Simulation summary

| crystal | space group | measured | functional | theoretical E_gap [eV] |
|---|---|---|---|---|
| Sc3NbH8 | #221 | - | HSE06 | 0.00 |
| GaSeBr | Pmn21 | - | DD-r2SCANH with spin-orbit coupling | 3.81 |
| Pd3Pb2S2 | #65 | - | PBE | 0.00 |
| SrHgO2 | #166 | - | HSE06 | 4.01 |
| VMo2C2 | #12 | - | r2SCAN | 0.00 |
| Ca4FeO5 | #12 | - | r2SCAN+U | 2.94 |
| ZrSiS | P4/nmm | band gap 0 eV (tetragonal layered, metallic, no gap) | HSE06 | 0.00 |
| Cu6ZrWS8 | #216 | - | HSE06 | 2.18 |
| Sr3SiO5 | I4/mcm | - | PBE | 3.78 |
| Ba2CdSb2 | #72 | - | HSE06 | 0.74 |
| TlCdI3 | Pnma | - | HSE06 | 2.82 |
| LuHfHO3 | #2 | - | HSE06 | 5.14 |
| Tl2MnSe4 | #120 | - | r2SCAN | 1.03 |
| Ta2MoRh | #225 | - | PBE | 0.00 |
| CsSrInSe3 | #63 | - | PBE | 1.26 |
| Cs2LiRhCl6 | #164 | - | HSE06 | 3.43 |